Task: estimate the r2SCAN+rVV10 result for Cu2S [P43212].
Answer: theoretical direct band gap 1.16 eV
In the lab, Cu2S (monoclinic low chalcocite, P21/c) shows a smallest direct gap of 1.47 eV (nanostructure, film, UV-visible reflectance).

Q: What does r2SCAN meta-GGA give for Sr4Y2(Se2)(P2Se6)Se4 [P-1]?
A: The magnetic moment is 0.00 μ_B/atom.